Task: estimate the PBE result for L12 Pt₃Ga in No. 221 ([001] axis strained uniaxially by +1.5%).
Answer: mean atomic volume 15.4 A^3/atom
In the lab, unstrained Pt3Ga (P4/mbm) shows a volume of 14.76 Å³/atom (diffraction).

Task: estimate the rev-vdW-DF2 result for WMoSeTe₂S in No. 156 (under biaxial strain of +1% in the (0001) plane).
Answer: reciprocal of the direction-averaged inverse hole effective mass 0.997 m₀, strain energy per atom 2.493 meV/atom and average of the two in-plane principal stresses (tension taken as positive) 1.875 GPa